First-principles data

rVV10 gives ordered Sn0.75Ge0.25Te (Pm) a V/N of 33 Å3/atom.

As measured, YAg2In (Fm-3m) has a volume of 20.66 Å³/atom (diffraction). HISS predicts that YAg2In (I4/mmm) has a V/N of 21 Å3/atom.

DFT-HSE06 predicts that NbGa (Cmcm) has a V/N of 16 Å3/atom.

DFT-r2SCAN predicts that stannite-type Cu2ZnSiTe4 (uniaxial [110] strain of -1.5%) has a V/N of 26 Å3/atom.

DFT-PBEsol predicts that Ca2Pd4SiGeBi2 (Amm2) has a V/N of 21 Å3/atom.

DFT-r2SCAN predicts that V2Zn2C (R-3m) has a V/N of 12 Å3/atom.

rev-vdW-DF2 predicts that KRhSe2 (R3m) has a V/N of 23 Å3/atom.

DFT-PBEsol gives Mg3ZnSe4 (P4/mmm) a V/N of 20 Å3/atom.

r2SCAN+D3(BJ)-ATM predicts that Sr3CaS3O (Amm2) has a V/N of 24 Å3/atom.

Measurements on InS (Pnnm) find a volume of 23.29 Å³/atom (diffraction). rev-vdW-DF2 gives InS (R3m) a V/N of 27 Å3/atom.

DFT (LDA) gives ordered Ga0.5Al0.5As0.5Sb0.5 (P3m1) a V/N of 25 Å3/atom.

MACE-MPA-0 (machine-learned potential) gives LaNbAl4 (F-43m) a V/N of 19 Å3/atom.

DFT (LDA) predicts that CaHfN2 (R-3m) has a V/N of 15 Å3/atom.

DFT-r2SCAN gives In3Ga4P6As (R3m) (-1.5% biaxial strain in the (0001) plane) a V/N of 22 Å3/atom.

DFT-HSE06 predicts that YPt3P (P4mm) (-3% biaxial strain parallel to (001)) has a V/N of 17 Å3/atom.

DFT-r2SCAN gives BeZn4S3Te2 (R3m) (+1% biaxial strain in the (10-10) plane) a V/N of 22 Å3/atom.